Simulation summary

HSE06+D3 run on rhombohedral ScHI2 in R3m finished: calculated lowest direct bandgap = 3.330 eV, direction-averaged hole mass mh (harmonic mean) = 0.932 mₑ
optB88-vdW run on rutile-type TaO2, -2.4% biaxial strain in the (110) plane finished: calculated energy gap = 0.0 eV; vs experimental value: TaO2 (P42/mnm): band gap 0.3 eV (film, spectroscopic ellipsometry)
PBEsol run on orthorhombic Ga2Zn4La in Cmmm (remark: without LO-TO splitting) finished: highest Γ-point phonon frequency = 225 1/cm
r2SCAN run on tetragonal PtBaK2O4 in I-4m2 finished: a = 6.300 Å, lattice constant c = 6.998 Å, ρ_calc = 5.675 g/cc, average nearest-neighbor distance = 2.233 Å, shortest bond length from K to its first coordination sphere = 2.526 Å, longest K–X distance (X = first-shell neighbor) = 2.848 Å
r2SCAN+rVV10 run on Ba4Rh2AuZn in P-6m2 finished: E_f = -0.3 eV per atom
rVV10 run on C17H15NO4 in P1, at 1.5 GPa (remark: doubtful: the cell isn't fully relaxed) finished: cell volume per atom = 9 Å³ per atom; vs experimental value: C17H15NO4 (P1) at ambient pressure: volume 10.02 Å³/atom (293 K, diffraction)
PBEsol run on monoclinic Mg3LiKO4 in Cm finished: electron effective mass = 0.38 mₑ
HSE06 run on SrLaPd2As2 in Imm2 (remark: doubtful: it includes the strain energy of another functional's geometry) finished: E_f = -1.3 eV per atom
rev-vdW-DF2 run on tetragonal I in I4/mmm, at 2 GPa finished: cell volume per atom = 35 Å³ per atom; vs experimental value: I (Cmce) at ambient pressure: volume 42.63 Å³/atom (diffraction)
vdW-DF-cx run on tetragonal Sc2YAs3 in I4/mmm finished: E_f = -1.5 eV per atom
HSE06 run on orthorhombic Au2CaSiSe4 in I222 finished: ρ_calc = 5.820 g/cc, average nearest-neighbor distance = 2.412 Å, a = 6.496 Å, unit cell dimension b = 7.150 Å, lattice constant c = 9.559 Å, average nearest-neighbor distance at the 8-coordinate Ca site = 3.309 Å
MACE-MPA-0+D3(BJ) (machine-learned potential) run on orthorhombic AlInS2Se in Cmc2_1 (remark: without LO-TO splitting) finished: highest Γ-point phonon frequency = 460 1/cm